ScInAlN$_3$ [P3m1], +1% equibiaxial strain in (0001), other strain components zero | GW (G0W0@PBE) | calculated band-gap energy 2.79 eV
In2GaAlN4 [P3m1], +2.4% uniaxial strain along [0001], other dimensions held | GFN1-xTB (tight binding) | strain energy per atom 4.294 meV atom⁻¹ | σ (uniaxial, tension positive) 3.784 GPa
NaCl-type NaBr | GW (G0W0@PBE) | calculated band-gap energy 6.40 eV; vs measured: band gap = 7.5 eV (NaCl structure)
Ti2MoN3 [P-3m1] | SevenNet-0 (machine-learned potential) | atomic volume 9.8 Å³ per atom
PbSnSTe [Pmmn] | PET-OMAD-S (machine-learned potential) | formation enthalpy -0.40 eV per atom
Co$_2$Ge [Pnma], (010) biaxial strain, ε = -1% | PET-OMat-S (machine-learned potential) | strain energy per atom 2.049 meV atom⁻¹ | avg. in-plane stress (+ = tension) -2.901 GPa
Ta$_2$CN [P$\bar{6}$m2], uniaxially strained by +1.2% along [0001] | SCAN | calculated band-gap energy 0.00 eV
Co$_2$Ag$_3$Cu [P2/m], at 1.5 gigapascals | PBEsol | calculated band-gap energy 0.00 eV
AlGaSbAs [Pmm2] | vdW-DF2 | atomic volume 29.5 Å³ per atom
TaWGe$_2$Si$_2$ [C2/m], (010) biaxial strain, ε = +2% | PBEsol | maximum first-shell Si–neighbour separation r$_{max}$ 2.794 Å | ε$_{zz}$ (z normal to the (010) plane) -1.655 %
SnPbCd$_2$Zn$_4$Te$_8$ [Pm], (010) biaxial strain, ε = +1.2% | HSE06@PBE | calculated minimum direct energy gap 1.806 eV
ordered W$_{0.5}$Mo$_{0.5}$Se$_2$ [P$\bar{3}$m1] | HSE06@PBE | calculated band-gap energy 1.31 eV; vs measured: W0.5Mo0.5Se2 (monolayer, P63/mmc): optical gap = 1.65 eV (monolayer, 12 K, photoluminescence)
Cd$_3$Se$_2$Te [P3m1] | bond-order (force field) (remark: without LO-TO splitting) | highest phonon wavenumber at q = 0 (without LO–TO splitting) 219 1/cm
KLaSn$_2$O$_6$ [P4/mmm], +1.5% equibiaxial strain in (110), other strain components zero | BLYP+D3(BJ) | strain energy per atom 6.445 meV atom⁻¹ | avg. in-plane stress (+ = tension) 4.717 GPa
AlGa3P4 [P-43m], +1.2% biaxial strain in the (001) plane | PBEsol (remark: without LO-TO splitting) | highest phonon wavenumber at q = 0 (without LO–TO splitting) 424 1/cm
1T-TiSe2 [P-3m1], -2.4% biaxial strain in the (0001) plane, other dimensions held | PBE+D3(BJ) | avg. NN distance r$_{NN}$ 2.522 Å | minimum first-shell coordination distance d$_{min}$ of Se 2.522 Å | maximum first-shell Se–neighbour separation r$_{max}$ 2.522 Å
Sr$_2$TiSnO$_6$ [I4/m], uniaxially strained by +0.8% along [100] | rigid-ion Morse (force field) (remark: doubtful: this method may have relaxed the cell to another structure than the given one; without LO-TO splitting) | highest phonon wavenumber at q = 0 (without LO–TO splitting) 867 1/cm
RuPt [P4/mmm], +1.6% equibiaxial strain in (001), other strain components zero | WC | lowest zone-centre optic mode frequency (negative when imaginary) 152.2 1/cm
AsTaSe$_4$ [Cmmm] | PW91 | calculated band-gap energy 0.00 eV
L12 Fe$_3$Pt [Pm$\bar{3}$m], (001) biaxial strain, ε = +2.4% | PBEsol | net magnetization 2.09 μB per atom; vs measured: unstrained Fe0.75Pt0.25 (Pm-3m): saturation moment per atom = 2.15 μB
B20 OsSi, +2% equibiaxial strain in (111), other strain components zero | GW (G0W0@PBE) | calculated band-gap energy 0.82 eV; vs measured: unstrained OsSi (cubic FeSi type, P213): band gap = 0.34 eV (300 K)
LaYSc$_2$O$_6$ [R32], at 8 gigapascals | PBE | CBM effective mass 0.88 m0
Sb$_2$Co$_2$Ga$_2$O$_9$ [Pbam] | PBE+U | atomic volume 12.4 Å³ per atom
Pb$_2$GeTe$_3$ [P3m1] | SevenNet-0 (machine-learned potential) (remark: doubtful) | atomic volume 32.5 Å³ per atom